Simulation summary

With r2SCAN+rVV10, we obtain for CuMn2InS4 (space group I-42m, No. 121) (lattice parameters set to CuMn2InSe4 values) a max. atomic spin moment ms of 4.438 μB.
Calculations on NaCeS2 (space group R-3m) with MVS yield a max. atomic spin moment ms of 1.072 μB.
With r2SCAN+rVV10, we obtain for MnGaP2O8 (space group C2, No. 5) a max. atomic spin moment ms of 3.340 μB.
With DFT-r2SCAN, we obtain for FeMn4 (space group I4/m, No. 87) (lattice parameters set to FeNi4 values) a max. atomic spin moment ms of 2.284 μB.
Calculations on RbFeSe2 (space group C2/c, No. 15) with HSE12s yield a max. atomic spin moment ms of 3.880 μB. Measurements on it find an ordered moment of 2.66 μB (powder, for Fe, neutron diffraction).
Calculations on InFeB2O6 (space group R-3, No. 148) with PBEsol+SOC (remark: not the ground state) yield a max. atomic spin moment ms of 4.046 μB and a magnitude of the largest atomic orbital magnetic moment of 0.019 μB.
With DFT-HSE06, we obtain for Mg2V3O8 (space group P6_3mc, No. 186) (lattice parameters set to Mg2Mo3O8 values) a max. atomic spin moment ms of 0.857 μB.
With DFT (LDA), we obtain for YMnFeGe2 (space group I-4m2) (remark: doubtful: the result may owe much to the strain of another method's geometry) a max. atomic spin moment ms of 2.371 μB.
With DFT-PBEsol, we obtain for CsErS2 (space group R-3m) (+2.4% biaxial strain in the (0001) plane) a max. atomic spin moment ms of 2.767 μB, a strain energy per atom of 7.722 meV/atom and an average in-plane stress (tensile positive) of 1.808 GPa.
Calculations on MoHgInF6 (space group P312, No. 149) with DFT-PBEsol (remark: doubtful: two programs disagree under PBEsol) yield a max. atomic spin moment ms of 0.626 μB.
Calculations on VTe2 (space group P-6m2, No. 187) (+2% biaxial strain in (0001), no Poisson relaxation) with DFT-r2SCAN yield a max. atomic spin moment ms of 1.251 μB.
With r2SCAN+D4, we obtain for AgCuF6 (space group R-3, No. 148) (-1.2% biaxial strain parallel to (11-20)) a max. atomic spin moment ms of 1.083 μB, a strain energy per atom of 1.176 meV/atom and an average in-plane stress (tensile positive) of -1.306 GPa.